- Nb2Si8TaZr in C222, orthorhombic: r2SCAN longest distance from Zr to its first shell of neighbours 3.293 Å
- O5SnW in I4mm, tetragonal: LDA calculated band gap 2.2 eV
- AgCu2Sn in Fm-3m, cubic: r2SCAN+rVV10 (remark: doubtful: it includes the strain energy of another functional's geometry) formation energy 0.1 eV/atom
- N5Nb2TaZr2 in R3m, rhombohedral, -1.5% biaxial strain in the (0001) plane: PBE calculated band gap 0.0 eV
- YMn6Sn6 in P6/mmm: PW91 density of states within about 0.4 eV of the Fermi level 0.597 states/eV per atom, spin polarisation near the Fermi level -17.86 %, largest spin moment on one atom 2.321 μB [lab value: ordered moment 2.25 μB (for Mn, 2 K, neutron diffraction)]
- CdPbO2, sheet, +1% biaxial strain in its plane: HSE03 (remark: doubtful) ionization potential 4.5 eV
- 2H-PbI2 in P-3m1: GW (G0W0@PBE) calculated smallest direct gap 3.070 eV [lab value: band gap 2.57 eV (hexagonal)]
- Zr2N2S in P63/mmc, -3% uniaxial strain along [1-100]: LDA static dielectric constant 22
- Cs4H4O16SSe3 in P1, triclinic, +6.75% shear strain between [100] and [010]: PBEsol mean distance to the nearest neighbour 1.620 Å, shortest distance from S to its first shell of neighbours 1.449 Å, longest distance from S to its first shell of neighbours 1.581 Å
- NZr in P63/mmc, hexagonal, +1% uniaxial strain along [0001]: r2SCAN density of states within about 0.2 eV of the Fermi level 0.279 states/eV per atom, energy relative to the unstrained cell 1.881 meV/atom, uniaxial stress, positive in tension 4.994 GPa
- BaO6PbSnSr in Pmm2, orthorhombic: PBEsol calculated band gap 0.0 eV
- GeSi5W3 in Fmm2, orthorhombic, at 16 GPa: PBE volume 13 Å³/atom
- F6LiNiTl2 in Fm-3m, cubic: r2SCAN magnetic moment 0.0 μB/atom
- Sb4Sr3 in Fdd2, orthorhombic: MACE-MPA-0 (machine-learned potential) lowest optical phonon at the zone centre (negative if imaginary) 32.54 cm⁻¹
- Ni2NCl in P-4m2: MACE-MPA-0 (machine-learned potential) formation energy 0.0 eV/atom
- Cr4MgNiO8 in F-43m, cubic, +3.6% biaxial strain in the (111) plane: PBE (remark: doubtful) density of states within about 0.4 eV of the Fermi level 0.515 states/eV per atom, spin polarisation near the Fermi level 12.09 %
- GeSe2Sn in R-3m, rhombohedral, -0.75% uniaxial strain along [1-100]: LDA energy relative to the unstrained cell 0.323 meV/atom, uniaxial stress, positive in tension -0.574 GPa
- Ge4HgS5 in I4/mmm, tetragonal, on the lattice of PbGe4S5: PBEsol mean distance to the nearest neighbour 2.564 Å, mean distance from the Hg site to its 6 nearest neighbours 2.801 Å
- Al3GaN4 in Cm, monoclinic, -1% biaxial strain in the (001) plane: PBEsol electron effective mass 0.28 m_e
- Cl4MgZn in P-4m2, tetragonal: LAK (remark: doubtful) hole mass (harmonic mean over directions) 1.768 m_e
- TlReS4 in I41/amd: revTPSS electron effective mass 0.69 m_e
- VNb3S4Se4 in P-3m1: PBE+D3(BJ) density of states within about 0.4 eV of the Fermi level 0.547 states/eV per atom, spin polarisation near the Fermi level 2.84 %
- PtRe2RuSi2 in Pmn21, orthorhombic: vdW-DF-C09 density of states within about 0.4 eV of the Fermi level 0.551 states/eV per atom
- HfO8Zr3 in I-42m, tetragonal: HSE06 (remark: doubtful: it includes the strain energy of another functional's geometry) energy relative to the P-4m2 order -0.315 meV/atom